Simulation summary

Crystal; Space group; measured; Method; Longitudinal speed of sound [km/s]; Transverse speed of sound [km/s]; Debye temperature [K]
intermetallic GdRh; Pm-3m; Debye temperature 198 K (CsCl type, polycrystal, calorimetric, heat pulse calorimetry); DFT-PBE; 3.65; 1.60; 196
full-Heusler LiPd2Ge; -; Debye temperature 244 K (from the heat capacity's T³ term, on a polycrystal); r2SCAN+D3; 4.62; 2.01; 268
CsCl-type CsBr; Pm-3m; longitudinal speed of sound 2.491 km/s (CsCl type, single crystal, 286 K, Hill average of single-crystal constants, ultrasonic pulse), transverse speed of sound 1.413 km/s (CsCl type, single crystal, 286 K, Hill average of single-crystal constants, ultrasonic pulse), Debye temperature 148.8 K (from elastic constants, elastic constants at 4.2 K); vdW-DF-cx; 2.54; 1.52; 148
cubic ZrC; -; longitudinal speed of sound 8.24 km/s (298 K), Debye temperature 649 K (NaCl type, calorimetric); DFT-PBE; 8.18; 4.97; 694
layered perovskite Sr2RuO4; -; Debye temperature 410 K (calorimetric, T^3 term of the specific heat); LAK; 6.51; 3.63; 494
Laves phase CsBi2; Fd-3m; Debye temperature 123 K (single crystal, calorimetric, low-temperature specific heat); r2SCAN+D4; 2.41; 1.20; 119
gallium antimonide GaSb; -; longitudinal speed of sound 4.26 km/s (298 K), transverse speed of sound 2.52 km/s, Debye temperature 265 K (bulk value); LAK; 4.35; 2.65; 276
YAG (Y3Al5O12); -; longitudinal speed of sound 8.56 km/s (garnet), transverse speed of sound 4.94 km/s (garnet, 298 K, zero-pressure intercept of fit to high-pressure data, sideband fluorescence), Debye temperature 754 K (cubic, single crystal); SCAN; 8.64; 5.00; 748